compound  symmetry  case  method  remark  result  observed
ordered Ga0.5Al1.5O3  R3, #146  -  r2SCAN+rVV10  -  shear modulus 148 GPa; Young's modulus 372 GPa  -
NbWO5  C2/c, #15  start: HSE06  DFT (HSE06)  -  band gap of the HSE06 run from which G0W0 starts 1.05 eV  -
titanium monoxide  F-43m, #216  -  r2SCAN meta-GGA  -  volume 10.4 Å³/atom  TiO (Fm-3m): volume 9.89 Å³/atom (diffraction)
Sr7BeTa32O88  C2  no spin  r2SCAN meta-GGA  -  density 7.76 g/cm³; cohesive energy 7.26 eV/atom  -
Hg4Cd30Te  P3  -  r2SCAN+rVV10, for its lowest face  -  surface energy 0.26 J/m²; work function 4.17 eV  -
Cd2ZnBeTe4  I-4, #82  -  r2SCAN meta-GGA  -  bulk modulus 47 GPa  -
LaSb3O9  P21/m, #11  -  r2SCAN meta-GGA  -  net magnetic moment 0.00 μB/atom  -
AgNb2O6  I222, #23  -  r2SCAN meta-GGA  -  calculated band gap 0.40 eV  -
beryllium aluminate  Fd-3m, #227  silver interstitial  the study of a defect (r2SCAN, against HSE06's band edges)  -  defect's formation energy in mid-gap, under the growth that favours it 7.72 eV; mid-gap cost of interstitial Ag from its element 7.72 eV  -
Zr12Si8SeS3  P-1  (001) surface, slab: large  RPBE  -  adsorption energy of O by RPBE -0.23 eV  -
NaZr3N4  R-3m, #166  -  r2SCAN meta-GGA  -  volume 12.7 Å³/atom  -
AcCoO3  Imma, #74  -  r2SCAN+U  -  calculated band gap 0.00 eV  -
Cu3(BO3)2  I-4  (121) surface  r2SCAN+U+rVV10  may be polar  surface energy 1.06 J/m2  -
Na3AlTe3  Cmce, #64  -  DD-RSH-CAM with spin-orbit coupling  -  calculated band gap 3.83 eV  -
Sc4Zr2Nb4GeC8  P2/m, #10  -  r2SCAN meta-GGA  -  net magnetic moment 0.00 μB/atom  -
B1 strontium oxide  -  -  DD-r2SCANH with spin-orbit coupling  -  excess of the least direct gap over the band gap by DD-r2SCANH 0.08 eV  -
Al7Sb2Te8  P1, #1  -  HSE06 hybrid DFT  -  calculated band gap 1.91 eV  -
tungsten trioxide  R3c, #161  -  r2SCAN meta-GGA  -  density 7.14 g/cm³; energy above competing phases 10 meV/atom; cohesive energy 6.43 eV/atom  WO3 (P21/c): cohesive energy 2439.8 kJ/mol (enthalpy of atomisation at 298.15 K); WO3 (monoclinic, P21/c): density 7.2 g/cm³
Mn3Ni2Si  Fd-3m, #227  -  r2SCAN meta-GGA  -  volume 12.7 Å³/atom  -
NaAg3Ta4O12  R3c  -  r2SCAN meta-GGA  -  volume 12.1 Å³/atom  -
Dy2O3  Ia-3  -  DD-RSH-CAM  4f levels left out  calculated excess of the least direct gap over the band gap by DD-RSH-CAM 0.03 eV  -
Mn3Co8Si5  Pm-3m, #221  -  r2SCAN meta-GGA  -  density 7.46 g/cm³; energy above competing phases 5 meV/atom; cohesive energy 4.91 eV/atom; states at Fermi level 0.19 per eV per atom  -
Ni9Pt  Cmmm, #65  -  r2SCAN meta-GGA  -  density 10.84 g/cm³; energy above competing phases 9 meV/atom; cohesive energy 4.78 eV/atom; states at Fermi level 1.19 per eV per atom  -
ZnH(OH)  P213, #198  (1 0 0) surface plane  r2SCAN meta-GGA  -  ionization energy 7.10 eV  -